Simulation summary

Calculations on CsLaP2S6 (space group P21/c) with an estimate of Ce³⁺'s light (r2SCAN+U ΔSCF and a learned potential's force constants, scaled to measurement) yield an est. Ce(III) 5d-to-4f transition energy in emission of 3.22 eV.
Calculations on brownmillerite Ca₂Al₂O₅ with an estimate of Ce³⁺'s light (PBEsol ΔSCF and a learned potential's force constants, scaled to measurement) yield an est. Ce(III) 5d-to-4f transition energy in emission of 2.74 eV.
With an estimate of Ce³⁺'s light (PBEsol ΔSCF and a learned potential's force constants, scaled to measurement), we obtain for Gd₂OS₂ (space group Pnma) an est. Ce(III) 5d-to-4f transition energy in emission of 2.37 eV.
Calculations on SrLaAl₃O₇ (space group Cmm2) with an estimate of Ce³⁺'s light (r2SCAN+U ΔSCF and a learned potential's force constants, scaled to measurement) yield an est. Ce(III) 5d-to-4f transition energy in emission of 3.35 eV.